Computed values

- Nb2PdS6 (C2/m), at a pressure of 2 GPa: r2SCAN+D3(BJ) density of states N(E) averaged over approximately EF ± 0.2 eV 0.144 states/eV per atom
- Mo3Nb4Ru (Pmmm), (001) in-plane biaxial strain of +1%: PET-OMat-S (machine-learned potential) energy difference ΔE with respect to the unstrained lattice 3.098 meV atom⁻¹, direction-averaged in-plane stress σip (positive for tension) 2.921 GPa
- B2 AgSc (Pm-3m), -0.5% biaxial strain in the (001) plane: PBEsol lowest ω_opt(Γ) (< 0 if imaginary) 172.8 cm^-1
- CdHf (P4/nmm), in the HfAg lattice: r2SCAN elastic stiffness coefficient c44 100.9 GPa
- ordered Mg0.5Cd0.5Te (P1), Cm chemical order, 58% hetero-pairs: HSE06 calculated energy gap 2.32 eV
- IrNi3Y4 (I4/mmm): SevenNet-l3i5 (machine-learned potential) cell volume per atom 19.8 Å³/atom
- C34H42N6NiS4 (P-1), at a pressure of 3 GPa: rev-vdW-DF2 (remark: doubtful: the cell isn't fully relaxed) cell volume per atom 8.4 Å³/atom [experimental value: C34H42N6NiS4 (P-1) at ambient pressure: volume = 10.96 Å³/atom (296 K, diffraction)]
- Ba4PbO5 (I4/m): r2SCAN (remark: doubtful) average electron effective mass 0.60 m0
- ordered W0.8Mo0.2N (P-6m2), (11-20) in-plane biaxial strain of -1.5%: r2SCAN calculated energy gap 0.00 eV
- ordered Ge2.5Si0.5C2 (Imm2): r2SCAN+rVV10 calculated energy gap 0.00 eV
- ErKO2 (R-3m), -0.8% axial strain in the [0001] direction: PBEsol (remark: doubtful: the cells may be in different spin or electronic states, so their differences needn't come from the stated change) largest on-site spin moment 2.811 μ_B, energy difference ΔE with respect to the unstrained lattice 13.50 meV atom⁻¹, uniaxial stress σ (positive in tension) -0.888 GPa
- brannerite-type O6V2Zn (C2/m), (010) in-plane biaxial strain of -3%: r2SCAN hole effective mass mh* harmonically averaged over directions 1.200 m0, energy difference ΔE with respect to the unstrained lattice 9.953 meV atom⁻¹, direction-averaged in-plane stress σip (positive for tension) -5.113 GPa